HSEsol run on rhombohedral Hg₄Mg₃S₅Se₂ in R3m finished: atomic volume = 24.8 A^3/atom
DFT (r2SCAN) run on orthorhombic WMoNi₂Ge₄Si₄ in C222, lattice fixed to that of Ti₂MoWGe₄Si₄ (remark: doubtful: the cells may differ in a second way, such as a distortion that only some of them made, so their differences needn't come from the stated change; without LO-TO splitting) finished: top zone-centre optical mode = 331 1/cm
r2SCAN+D3(BJ) run on 2H-tantalum disulphide, uniaxially strained by +3% along [11̄00] finished: lattice constant a = 3.387 angstrom, unit-cell parameter c = 12.07 angstrom, density ρ = 6.922 g/cm^3, mean nearest-neighbour distance = 2.466 angstrom, d_min(S–first shell) = 2.466 angstrom, first-shell S bond distance (max.) = 2.494 angstrom; vs experiment: unstrained TaS2 (2H, P63/mmc): a = 3.315 Å; unstrained TaS2 (hexagonal, P63/mmc): density 6.86 g/cm³
hybrid DFT (HSE06) run on Al4PAs2Sb in I-4, on the lattice of Ga4PAs2Sb finished: computed band gap = 1.68 eV
DFT (r2SCAN) run on tetragonal ordered Ga₀.₆Al₀.₄N in I4̄m2, external pressure of 2 GPa finished: minimum optical phonon frequency ω_min at the Γ point (imaginary modes negative) = 141.3 1/cm, lattice thermal conductivity (κxx + κyy + κzz)/3 at room temperature = 112.0 W/mK, phonon thermal conductivity perpendicular to the c-axis at room temperature = 134.1 W/mK, directionally averaged lattice thermal conductivity at room temperature without isotope scattering = 123.4 W/mK; vs experiment: Ga0.6Al0.4N (alloy, P63mc): thermal conductivity 25 W/(m K) (300 K, 0.7 um thick HVPE film on sapphire, 3-omega)
DFT (r2SCAN) run on tetragonal ZnPb₃Se₄ in I4̄2m finished: formation energy per atom = -0.49 eV/atom
DFT (r2SCAN) run on hexagonal ordered Mg₀.₅Zn₀.₅O in P6̄m2 finished: lattice constant a = 3.472 angstrom, unit-cell parameter c = 4.276 angstrom, density ρ = 4.527 g/cm^3, mean nearest-neighbour distance = 2.004 angstrom, d_min(Mg–first shell) = 2.004 angstrom, first-shell Mg bond distance (max.) = 2.138 angstrom
rev-vdW-DF2 run on tetragonal Cu₂CaP in I4̄m2 finished: atomic volume = 18.2 A^3/atom
hybrid DFT (HSE06) run on rhombohedral Ga₂In₂P₃Sb in R3m (remark: doubtful) finished: computed band gap = 0.28 eV
DFT (r2SCAN) run on InBPSb in P21/m (remark: doubtful: it relaxed to a cell whose proportions differ from the given one's by over 8%) finished: atomic volume = 22.4 A^3/atom
r2SCAN+rVV10 run on orthorhombic AgCuY in Cmcm finished: formation energy per atom = -0.24 eV/atom
PBEsol+D3(BJ) run on Al2InGa2As5 in Cm finished: formation energy per atom = -0.27 eV/atom
DFT (r2SCAN) run on monoclinic KRbS₅ in Cm, external pressure of 1.5 GPa finished: ε(0) = 5.5
r2SCAN+D3(BJ) run on trigonal Zn₂Ba₂O₂SeTe in P3m1 finished: ε(0) = 11.3
DFT (PBEsol) run on trigonal Ga₄NAs₂P in P3m1 finished: DOS near EF (about ±0.2 eV) = 0.077 states/eV per atom
HSE12s run on monoclinic HgAg₂GeSSe₃ in Cm, ε_biax = +0.5% in the (001) plane finished: computed band gap = 0.85 eV
EAM (force field) run on monoclinic Pt₂NiCo₆Ti₃ in C2/m (remark: doubtful: it relaxed to a cell whose proportions differ from the given one's by over 8%) finished: shear modulus (VRH average) = 55.98 GPa, aggregate Young's modulus Y (VRH) = 151.7 GPa, highest Gamma-point phonon wavenumber of the calculated cell = 321.2 1/cm, alloy formation enthalpy from the P4/mmm parent compounds TiCo₂Pt and TiCo₂Ni = -0.575 meV atom⁻¹, VRH Poisson's ratio = 0.354, longitudinal acoustic velocity (polycrystalline average) = 4.983 km/s
hybrid DFT (HSE06) run on monoclinic Sn₂Ca₃SrO₈ in Pm (remark: without LO-TO splitting) finished: top zone-centre optical mode = 628 1/cm
vdW-DF2 run on tetragonal La₂SrSe₂F₄ in I4/mmm finished: atomic volume = 20.6 A^3/atom
hybrid DFT (HSE06) run on orthorhombic BiIn₂SbS₆ in Pmn2₁, ε_biax = -0.75% in the (100) plane finished: lattice constant a = 3.897 angstrom, cell parameter along the b axis = 9.310 angstrom, unit-cell parameter c = 13.53 angstrom, density ρ = 5.092 g/cm^3, mean nearest-neighbour distance = 2.551 angstrom, d_min(S–first shell) = 2.467 angstrom
PET-OMAD-S (machine-learned potential) run on orthorhombic BaTeSeS in Pmm2 (remark: doubtful: the cell and its end members may not have kept one structure) finished: alloy formation enthalpy from the P4mm parent compounds BaTeSe₂ and BaTeS₂ = 10.39 meV atom⁻¹
DFT (r2SCAN) run on NaSbS2 in R3m finished: atomic volume = 23.1 A^3/atom; vs experiment: NaSbS2 (P-1): volume 23.95 Å³/atom (diffraction)
DFT (PBEsol) run on rhombohedral HgSnCs₂Br₆ in R3̄ finished: lattice constant a = 8.000 angstrom, unit-cell parameter c = 19.33 angstrom, density ρ = 4.949 g/cm^3, mean nearest-neighbour distance = 2.988 angstrom
LDA (VWN) run on tetragonal InMgCa in P4/nmm, external pressure of 4 GPa finished: computed band gap = 0.00 eV
optB88-vdW run on orthorhombic AlGa₃In₂As₆ in Pmm2 (remark: doubtful: it includes the strain energy of another functional's geometry) finished: formation energy per atom = -0.33 eV/atom
DFT (LDA) run on hexagonal Zr₃Mg in P6̄m2 finished: atomic volume = 21.6 A^3/atom
DFT (LDA) run on tetragonal GaAuSe₂ in P4₂/m finished: atomic volume = 26.8 A^3/atom
PBEsol+SOC run on cubic CoIrMnGe in F4̄3m, external pressure of 12 GPa finished: DOS near EF (about ±0.2 eV) = 0.294 states/eV per atom, maximum site-projected spin moment = 3.233 μ_B, magnitude of the largest atomic orbital magnetic moment = 0.056 μ_B
PET-OMAD-S (machine-learned potential) run on tetragonal AsVO₄ in I4₁/amd (remark: without LO-TO splitting) finished: top zone-centre optical mode = 863 1/cm
DFT (PBEsol) run on Au3CuAg2 in C2/m, +1.5% uniaxial strain along [010] finished: minimum optical phonon frequency ω_min at the Γ point (imaginary modes negative) = 65.25 1/cm
r2SCAN+D3(BJ) run on rhombohedral InCdSbTe in R3m (remark: doubtful: it includes the strain energy of another functional's geometry) finished: formation energy per atom = -0.35 eV/atom
PET-OMAD-S (machine-learned potential) run on cubic AlTiSr₂O₆ in Fm3̄m (remark: without LO-TO splitting) finished: top zone-centre optical mode = 776 1/cm